{"compound": "monoclinic AlIn5As6", "space_group": "Cm", "system": "uniaxial strain ε = -3% along [010]", "method": "GGA-PBEsol", "length of lattice vector a [angstrom]": 7.440, "b-axis lattice constant [angstrom]": 12.36, "cell length c [angstrom]": 7.441, "crystal density [g/cm³]": 5.432, "mean nearest-neighbour distance [angstrom]": 2.546, "minimum first-shell distance around As [angstrom]": 2.458}
{"compound": "BaFe2HfO6", "space_group": "P4/mmm", "method": "HSEsol", "total magnetic moment per atom [μ_B/atom]": 1.0}
{"compound": "trigonal Cd2FeClBr5", "space_group": "P3m1", "system": "biaxially strained by -2.25% in the (0001) plane", "method": "r2SCAN+rVV10", "mean density of states in a window of roughly ±0.2 eV centred on E_F [states/eV per atom]": 0.329, "spin polarization near E_F [%]": -100, "largest on-site spin moment [μ_B]": 3.605}
{"compound": "zinc blende CdS", "space_group": "F-43m", "experiment": "CdS (P63mc): shear modulus 15 GPa, Young's modulus 42 GPa", "method": "GGA-PBEsol", "VRH shear modulus G [GPa]": 17.63, "polycrystalline Young's modulus (Hill) [GPa]": 48.27, "elastic stiffness c11 [GPa]": 74.37, "elastic stiffness c12 [GPa]": 54.95, "elastic stiffness c44 [GPa]": 26.27}
{"compound": "orthorhombic RuRhCo2", "space_group": "Cmmm", "method": "RPBE", "total magnetic moment per atom [μ_B/atom]": 0.5}
{"compound": "LiAgNb2O6", "space_group": "R3", "system": "+1.2% biaxial strain in the (0001) plane", "method": "HSE06@PBE", "calculated E_g [eV]": 4.5}
{"compound": "orthorhombic BaSrCuO3", "space_group": "Imm2", "system": "+2% (001) biaxial strain, out-of-plane dimension fixed", "method": "GGA-PBE", "strain energy [meV per atom]": 6.798, "mean biaxial stress (tension positive) [GPa]": 3.357}
{"compound": "orthorhombic FePtNi2", "space_group": "Pmm2", "method": "EAM (force field)", "remark": "without LO-TO splitting", "top zone-centre optical mode [cm-1]": 299}
{"compound": "trigonal CdSnSeTe", "space_group": "P3m1", "system": "at the lattice parameters of CdZnSeTe", "method": "r²SCAN", "calculated E_g [eV]": 0.0}
{"compound": "Ba2LaTaO6", "space_group": "C2/m", "method": "GGA-PBE", "remark": "doubtful: it includes the strain energy of another functional's geometry", "E_f [eV/atom]": -3.2}
{"compound": "trigonal ordered In0.75Ga0.25Se", "space_group": "P3m1", "system": "biaxially strained by +2% in the (0001) plane", "method": "r2SCAN+D4", "direction-averaged hole mass m_h (harmonic mean) [mₑ]": 0.131}
{"compound": "3C-SiC", "space_group": "F-43m", "system": "+1.2% uniaxial strain along [110]", "experiment": "unstrained SiC (3C, F-43m): band gap 2.2 eV (bulk)", "method": "r²SCAN", "calculated E_g [eV]": 1.6}
{"compound": "MnNiBr4", "space_group": "P4/nbm", "method": "optB86b-vdW", "mean density of states in a window of roughly ±0.4 eV centred on E_F [states/eV per atom]": 0.543, "spin polarization near E_F [%]": 90.97, "largest on-site spin moment [μ_B]": 4.307}
{"compound": "monoclinic Al7N2P3As2", "space_group": "Cm", "system": "under an applied pressure of 1.5 GPa", "method": "DFT-LDA", "average volume per atom [A^3/atom]": 17}
{"compound": "monoclinic ordered Hf0.5Ti0.5O2", "space_group": "P2/c", "system": "uniaxial strain ε = -1% along [001]", "method": "GGA-PBE", "strain energy [meV per atom]": 0.915, "longitudinal stress in uniaxial tension (+) or compression (−) [GPa]": -2.375}
{"compound": "Sr2ZrRuO6", "space_group": "I4/m", "method": "GGA-PBEsol", "average volume per atom [A^3/atom]": 13}
{"compound": "monoclinic LaYO3", "space_group": "C2/m", "system": "-3% (001) biaxial strain, out-of-plane dimension fixed", "method": "r²SCAN", "effective mass of electrons [mₑ]": 1.25}
{"compound": "trigonal Ga3P2As", "space_group": "P3m1", "system": "uniaxial strain ε = +0.75% along [0001]", "method": "GFN1-xTB (tight binding)", "frequency of the lowest Γ-point optical mode (negative values denote imaginary frequencies) [cm-1]": 54.65}
{"compound": "trigonal InBPAs", "space_group": "P3m1", "system": "biaxially strained by -0.8% in the (10-10) plane", "method": "GGA-PBEsol", "calculated E_g [eV]": 0.0}
{"compound": "tetragonal LaBiAl2O6", "space_group": "I-42m", "system": "biaxially strained by -1.5% in the (001) plane", "method": "GGA-PBE", "average volume per atom [A^3/atom]": 11}
{"compound": "rhombohedral Ba3W2O8", "space_group": "R-3m", "method": "r²SCAN", "remark": "doubtful", "mean density of states in a window of roughly ±0.4 eV centred on E_F [states/eV per atom]": 0.604}
{"compound": "hexagonal ZrMoN2", "space_group": "P-6m2", "system": "biaxially strained by -0.5% in the (0001) plane", "method": "DFT-LDA", "mean density of states in a window of roughly ±0.2 eV centred on E_F [states/eV per atom]": 0.491, "average v_F [10⁵ m/s]": 2.663}
{"compound": "delta-WN", "space_group": "P-6m2", "system": "at 4 GPa", "experiment": "WN (P-6m2) at ambient pressure: volume 10.23 Å³/atom (diffraction)", "method": "GGA-PBEsol", "average volume per atom [A^3/atom]": 10}
{"compound": "Hf3Cu4As2", "space_group": "P-62m", "method": "PET-OMAD-S (machine-learned potential)", "elastic stiffness c44 [GPa]": 83.21, "Poisson's ratio (Hill)": 0.326, "polycrystalline longitudinal sound velocity [km/s]": 4.354, "transverse elastic wave velocity in the polycrystal [km/s]": 2.211, "Debye temperature from elastic constants [K]": 298.5}